First-principles data

r2SCAN, against HSE06's band edges gives N on O's site in RbKSeO3 (P-3m1) a donor ionization energy ΔED from the conduction band edge of 4.81 eV, a trap depth of the deepest defect level, relative to the nearest band edge of 2.73 eV and an EA − EV of 2.73 eV.

r2SCAN meta-GGA gives the SrSc3O5 (110) surface (Cmcm, no. 63) a surface formation energy of 1.1 J m⁻².

r2SCAN meta-GGA gives Sc4Ru3In (P4/mmm, no. 123) a volume of 18 A^3/atom.

B3LYP predicts that Ba16ThSn15O48 (Fm-3m, no. 225) has a volume of 15 A^3/atom.

r2SCAN meta-GGA predicts that BaSrBiInO6 (Pc) has a total magnetic moment per atom of 0.0 Bohr magnetons per atom.

r2SCAN+U gives Mg6NiO8 (Fm-3m, no. 225) a volume of 10 A^3/atom.

r2SCAN meta-GGA predicts that CaMg2Te3 (P63/mmc, no. 194) has a volume of 28 A^3/atom.

r2SCAN+rVV10 predicts that KZr3N4 (R-3m) has a D_calc of 5.65 g/cc, an E_hull (compound itself excluded from the hull) of 5 meV atom⁻¹, a cohesive energy Ec of 6.45 eV/atom and a density of states at the Fermi energy of 0.17 per eV per atom.

r2SCAN meta-GGA predicts that the (10-11) surface of Zr30In5BBi18 (P-31m) has a surface formation energy of 1.2 J m⁻².

r2SCAN+rVV10 predicts that CaC2 (calcium acetylide) (P-3m1, no. 164) has a G of 49 GPa and a Young's modulus of 120 GPa.

r2SCAN meta-GGA gives Hf8N (Pnnm, no. 58) a total magnetic moment per atom of 0.0 Bohr magnetons per atom.

r2SCAN meta-GGA predicts that ThIr2As (Cmcm, no. 63) has a G of 57 GPa and a Young's modulus of 156 GPa.

r2SCAN meta-GGA predicts that InReO5 (I-4, no. 82) has a volume of 16 A^3/atom.

r2SCAN+rVV10, for its lowest face gives Cs2PbC14Bi6 (Pm, no. 6) a surface energy γ of 0.17 J m⁻² and a Φ of 2.38 eV.

r2SCAN meta-GGA gives a (01-15) slab of VB2 (vanadium diboride) (R-3m, no. 166) an E_vac − EF of 4.5 eV. When VB2 (P6/mmm) is measured, the work function is 3.98 eV (extrapolated to 0 K from linear high-temperature dependence).

r2SCAN+rVV10 gives the Mg2HfSn2Se8 (001) surface (P21, no. 4) an ionisation energy of 6.2 eV.

r2SCAN meta-GGA predicts that the (121) surface of TiNb2Co2NiSi3 (Pnma) (no spin) has a surface formation energy of 2.7 J m⁻².

r2SCAN+rVV10 predicts that AgNbO3 (silver niobium oxide) (P4mm, no. 99) has a total magnetic moment per atom of 0.0 Bohr magnetons per atom.

RPBE predicts that the Ni4Zn3Ge (110) surface (Im-3m, no. 229) (slab: large) has a RPBE-calculated hydrogen adsorption energy ΔE_H* of -0.40 eV, a RPBE-calculated sulfur adsorption energy ΔE_S* of -1.36 eV and a ΔE_H* − ΔE_S* (RPBE) of 0.96 eV.

a fit to the RPA's screening (on r2SCAN's bands) gives Be2GaGeSiN5 (C2221) a screening parameter μ of 1.46 Å⁻¹.

r2SCAN meta-GGA predicts that HfTi3PtB7 (P-3m1, no. 164) has a total magnetic moment per atom of 0.0 Bohr magnetons per atom.

r2SCAN meta-GGA gives Ba4SrH4(CN2)3 (Pba2, no. 32) a volume of 17 A^3/atom.

r2SCAN meta-GGA predicts that the ZrW2B3 (131) surface (Cmcm, no. 63) has a surface formation energy of 2.9 J m⁻².

r2SCAN meta-GGA predicts that CsScS2 (C2/c, no. 15) has a G of 11 GPa and a Young's modulus of 28 GPa.

r2SCAN+rVV10 predicts that Cs9SbTe3 (Pm-3m) has a bulk modulus B of 12 GPa.

r2SCAN, with faces that a learned potential relaxed and DFT didn't gives LiGaGe3P4 (P21/m, no. 11) an E_f (5 nm NP, from slabs relaxed by MLIP, not DFT) of -0.129 eV/atom.

r2SCAN meta-GGA gives Y2Ru2Sn (Immm, no. 71) an enthalpy of formation of -0.5 eV/atom.

r2SCAN meta-GGA gives ScIn(BO3)2 (R-3, no. 148) a G of 82 GPa and a Young's modulus of 214 GPa.

DD-r2SCANH with spin-orbit coupling gives YScS3 (Pnma, no. 62) a bandgap difference (lowest direct − fundamental, DD-r2SCANH) of 0.17 eV.

optB86b-vdW gives tetradymite-type Sb2Te2Se (R-3m) a volume of 31 A^3/atom. In experiments on Sb2Te2Se (R-3m), the volume is 30.32 Å³/atom (302 K, diffraction).

r2SCAN+D3 gives CdAl2SeS3 (Pnma, no. 62) an electron Fröhlich coupling constant α of 1.03, an Eb of the large electron polaron of 31.9 meV, a large-polaron mass m_pol (electrons) of 0.379 m₀, a hole Fröhlich coupling constant α of 3.06, a large hole polaron binding energy of 98.9 meV and a large-polaron mass m_pol (holes) of 5.446 m₀.

HSE06 hybrid DFT gives K2PdS (P3121, no. 152) a calculated smallest direct gap of 1.91 eV, a calculated energy gap including spin-orbit interaction of 1.62 eV, a D_calc of 3.32 g/cc and an E_hull (compound itself excluded from the hull) of 178 meV atom⁻¹.